rev-vdW-DF2 run on CdCl2-type I2Ni, sheet, 1 layer (remark: not the ground state) finished: largest local magnetic moment (spin contribution) = 1.211 μB
GGA-PBE run on orthorhombic Ni3AgCu2Sn2 intermetallic (Cmmm, no. 65), neutral point defect V_Sn (site 1 of 2), 32-atom cell finished: N(E) within ~0.4 eV of EF = 0.559 states/eV per atom
GGA-PBE run on A-type O3Sc2 (0001) surface, 16.6 Å film finished: electron affinity (EA) = 3.26 eV
GGA-PBEsol run on cubic cesium rhenium chloride Cs2ReCl6 (Fm-3m, no. 225), point defect S_Cl, 1 in 24 finished: a-axis length = 10.20 Å, mean separation between the doped site and its nearest neighbour (NN) = 2.167 Å, relative variation of the volume per atom = -0.466 %
GGA-PBEsol run on Cd2HgSTe2 (Imm2), (010) surface, 6.7 Å film finished: electron affinity (EA) = 4.34 eV
GGA-PBEsol run on monoclinic ordered GeS0.5Se0.5 (010) surface (Cm, no. 8), 7.7 Å film finished: γ_surf = 0.31 J/m²
r²SCAN run on Ge2Si (Pmn21), neutral Si vacancy (site 1 of 2), 24-atom cell, Ge-rich (remark: doubtful) finished: ΔEf = 2.84 eV
HSE06@PBE run on CuPt-type In0.5Al0.5P (11-20) surface, 6.0 Å film finished: calculated energy band gap = 1.23 eV [observed: In0.5Al0.5P (zincblende random alloy, F-43m): smallest direct gap 2.6 eV (film, low-temperature optical absorption)]
r²SCAN run on orthorhombic ordered Mg0.5Zn0.5O (Pmc2_1, no. 26), point defect Y_Mg, 1 in 8 (remark: doubtful) finished: substitution energy = -0.28 eV
revPBE run on rhombohedral indium aluminum oxide InAlO3 (R3c, no. 161) finished: calculated energy band gap = 2.35 eV
LDA run on tetragonal cobalt nickel silicide CoNi3Si8 (P4/mmm, no. 123), neutral point defect V_Ni (site 1 of 2), 48-atom cell finished: N(E) within ~0.4 eV of EF = 0.223 states/eV per atom
HSE06@PBE run on monoclinic ordered In0.5Ga0.5AlO3 (Cm, no. 8) finished: calculated largest energy gap near the Fermi level = 4.598 eV, calculated E_gap (HOMO-LUMO) = 4.598 eV